r2SCAN+rVV10 run on GeBi2Te4 [R3m] finished: cell volume per atom = 32.7 Å3/atom; vs expt.: GeBi2Te4 (R-3m): volume 29.61 Å³/atom (diffraction)
PET-OMAD-S (machine-learned potential) run on LiCaAgAl [F-43m], at 5 GPa finished: lowest optical phonon frequency at Γ (imaginary shown as negative) = 137.1 cm-1
PBE+D3(BJ) run on Sn5S7Se3 [P3m1] finished: directionally averaged hole effective mass (harmonic mean) = 0.567 m_e
PET-OMat-S (machine-learned potential) run on Sr2ZrSnO6 [Fm-3m] (remark: without LO-TO splitting) finished: highest optical phonon frequency at Γ = 800 cm-1
r2SCAN run on Nb3MoO8 [Cmmm], -3% biaxial strain in the (100) plane finished: magnetic moment per atom = 0.21 Bohr magnetons per atom
rev-vdW-DF2 run on bismuth trisulfide [R-3m] finished: theoretical energy gap = 0.57 eV; vs expt.: Bi2S3 (phase not stated): band gap 1.3 eV (direct, approximate)
PBEsol run on TiTa [Cmmm], -2.4% uniaxial strain along [100] finished: first-shell Ti bond distance (max.) = 2.805 Å, strain averaged over the two transverse directions = 1.032 %
rev-vdW-DF2 run on manganese dichloride [P-3m1] (remark: not the ground state) finished: largest local magnetic moment (spin contribution) = 4.435 Bohr magnetons, E − E(R-3m) = -0.53 meV atom⁻¹
PBE run on CuAuSn [I4/mmm] finished: a = 4.166 Å, lattice parameter c = 12.99 Å, mass density = 11.18 g/cm3, mean nearest-neighbour (NN) spacing = 2.716 Å
PBE+D3 run on InGaAlAs3 [Imm2] finished: theoretical energy gap = 0.26 eV
PBE+U run on K3CrF6 [Fm-3m] finished: E_form = -3.10 eV atom⁻¹; vs expt.: K3CrF6 (phase not stated): formation enthalpy -2977 kJ/mol
PBEsol run on HAlO2 [Pa-3] finished: mass density = 3.683 g/cm3, mean nearest-neighbour (NN) spacing = 1.380 Å, a = 4.765 Å, average of the 6 shortest interatomic distances from the Al site = 1.954 Å; vs expt.: HAlO2 (diaspore, α, Pnma): density 3400 kg/m³, or 3.4 g/cm³ (298 K)
PET-MAD-S 1.6 (machine-learned potential) run on PbCdSSe [P3m1] finished: c11 = 46.83 GPa, c12 = 31.88 GPa, c13 = 33.16 GPa, c33 = 56.55 GPa, c44 = -43.60 GPa
RPBE run on K2MgFeF6 [C2/m] (remark: doubtful: it includes the strain energy of another functional's geometry) finished: E_form = -2.71 eV atom⁻¹
PBE run on MgCuZn4O6 [P3m1], -3% biaxial strain in the (0001) plane finished: cell volume per atom = 11.9 Å3/atom
PBEsol run on elpasolite (dipotassium sodium hexafluoroaluminate) finished: lowest optical phonon frequency at Γ (imaginary shown as negative) = 39.62 cm-1, average high-frequency dielectric constant = 2.024, static refractive index n(0) averaged over directions = 1.423, refractive index difference ne − no = 0.000; vs expt.: refractive index 1.376 (elpasolite, at 589 nm)
vdW-DF-cx run on wurtzite gallium antimonide, -1.5% uniaxial strain along [0001] (remark: without LO-TO splitting) finished: highest optical phonon frequency at Γ = 227 cm-1; vs expt.: unstrained GaSb (zinc blende, F-43m): highest zone-centre phonon 225.6 cm⁻¹ (Raman scattering)
r2SCAN+D3(BJ) run on InSbCl3I3 [P3] (remark: doubtful: it includes the strain energy of another functional's geometry) finished: E_form = -0.98 eV atom⁻¹
PET-MAD-S 1.6 (machine-learned potential) run on KSrCO3F [P-6m2], +3% biaxial strain in the (11-20) plane, other dimensions held finished: total energy per atom referenced to zero strain = 9.781 meV atom⁻¹, average in-plane stress (σxx + σyy)/2 (tensile > 0) = 3.006 GPa
r2SCAN run on Ge3C [P2/m], -1.2% biaxial strain in the (001) plane finished: first-shell C bond distance (max.) = 1.512 Å, strain perpendicular to the (001) plane = 0.826 %
LDA run on O1-nickel dioxide [P-3m1] finished: theoretical energy gap = 0.67 eV
PBE run on Ge2SnTiO6 [P4/mmm] finished: E_form = -1.47 eV atom⁻¹
PBE+D3(BJ) run on WMo2VS8 [Pmm2], -0.75% biaxial strain in the (100) plane finished: first-shell S bond distance (max.) = 2.404 Å, strain perpendicular to the (100) plane = 0.211 %
MACE-MPA-0 (machine-learned potential) run on Rb3As5O9 [P31m] finished: GH = 4.22 GPa, Hill Young's modulus EH = 11.50 GPa, c11 = 22.85 GPa, c12 = 16.45 GPa, c13 = 6.31 GPa, c33 = 23.33 GPa
r2SCAN run on antimony phosphide, 2D sheet finished: electron affinity χ = 3.69 eV
r2SCAN run on La2Sc2InGa2N7 [Imm2] finished: cell volume per atom = 13.1 Å3/atom
PBE+U run on double perovskite Ca2FeMoO6 finished: magnetic moment per atom = 0.00 Bohr magnetons per atom; vs expt.: saturation moment per atom 0.36 μB (B-site ordered monoclinic double perovskite, ceramic, 5 K, SQUID magnetometry)
r2SCAN run on InGa4As5 [I-4m2] finished: cell volume per atom = 23.9 Å3/atom
PBEsol run on TiMoCo2Si2 [Pmc2_1], at 16 GPa finished: first-shell Mo bond distance (max.) = 2.794 Å, volume strain εV = -5.865 %
r2SCAN+rVV10 run on Hf5Co4Ni [P4/mmm], +3% biaxial strain in the (001) plane finished: magnetic moment per atom = 0.44 Bohr magnetons per atom
PBEsol run on Ti2Pt2GeSi [R3m], -1% biaxial strain in the (11-20) plane finished: directionally averaged hole effective mass (harmonic mean) = 0.742 m_e, total energy per atom referenced to zero strain = 3.221 meV atom⁻¹, average in-plane stress (σxx + σyy)/2 (tensile > 0) = -3.100 GPa
MACE-MPA-0 (machine-learned potential) run on MgZn2O3 [Cmc2_1], +3% shear strain between [010] and [100] finished: total energy per atom referenced to zero strain = 1.413 meV atom⁻¹, shear stress τ = 1.224 GPa